YTaSe6 (#6), freestanding sheet, N = 2 layers by PBE+D3(BJ) (remark: doubtful) -> work function 5.47 eV
RuTiO4 (#65), (0 1 0)-oriented surface, 13.3 Å thick layer by WC (remark: doubtful) -> work function 5.81 eV
ZrTi (P-3m1), (10-10) surface, 10.5 Å film by optB86b-vdW -> work function 4.04 eV
MnFe2Co (P4mm), (110) surface, 3.9 Å film by PBEsol -> work function 4.67 eV
bcc Mo, (1 1 0)-oriented surface, 4.5 Å thick layer by PBE+rVV10L -> work function 4.46 eV; vs measured: work function 4.95 eV ((110) face)
W5Mo (#65), (0 1 0)-oriented surface, 9.0 Å thick layer by rSCAN -> work function 4.92 eV
MnCoP (Pnma), (010) surface, 3.4 Å film by LDA -> work function 4.58 eV
MgPb (C2/m), (100) surface, 21.9 Å film by vdW-DF2 -> work function 3.52 eV
TaNiAl2 (I-4m2), (100) surface, 5.6 Å film by revPBE -> work function 3.97 eV
orthorhombic perovskite CaRuO3, (1 0 0)-oriented surface, 5.5 Å thick layer by PBEsol (remark: doubtful) -> work function 4.62 eV
NbMo (Cmmm), (010) surface, 18.2 Å film by PBEsol -> work function 4.61 eV
VGaSb (#151), (0001)-oriented surface, 11.6 Å thick layer by PBEsol -> work function 4.23 eV
TaS2, neutral S vacancy defect in a sheet, in-plane strain ε_xx = ε_yy = +4%, 36 atoms per cell by PBE -> work function 5.68 eV
Hf2Zr2CN3 (#160), (11-20)-oriented surface, 8.1 Å thick layer by r2SCAN -> work function 2.98 eV
RhIrO4 (#65), (1 0 0)-oriented surface, 12.8 Å thick layer by r2SCAN -> work function 6.57 eV
C14 Mg2Y, (10-10)-oriented surface, 5.2 Å thick layer by r2SCAN -> work function 3.41 eV